Computed values

Within PBE+D3, rutile-type SiO2 is found to have a calculated direct gap Eg,dir of 5.079 eV. In the lab, it shows an optical gap of 8.75 eV (single crystal, 290 K, optical absorption threshold). Within DFT-LDA, the TiCoBi (110) surface (F-43m) (6.3 Å film) (remark: doubtful: it includes the strain energy of another functional's geometry) is found to have a surface energy σ of 1.82 J/m^2. Within GLLB-SC, alpha-AgGaO2 is found to have a calculated direct gap Eg,dir of 2.778 eV. Experimentally, AgGaO2 (β, Pna21) has a band gap of 2.1 eV. Ge3SeS5 (C2) was studied in GGA-PBE, where its mean interatomic distance between selenium and its 2 nearest neighbouring atoms equals 2.391 Å and its mean interatomic distance between sulfur and its 2 nearest neighbouring atoms equals 2.250 Å.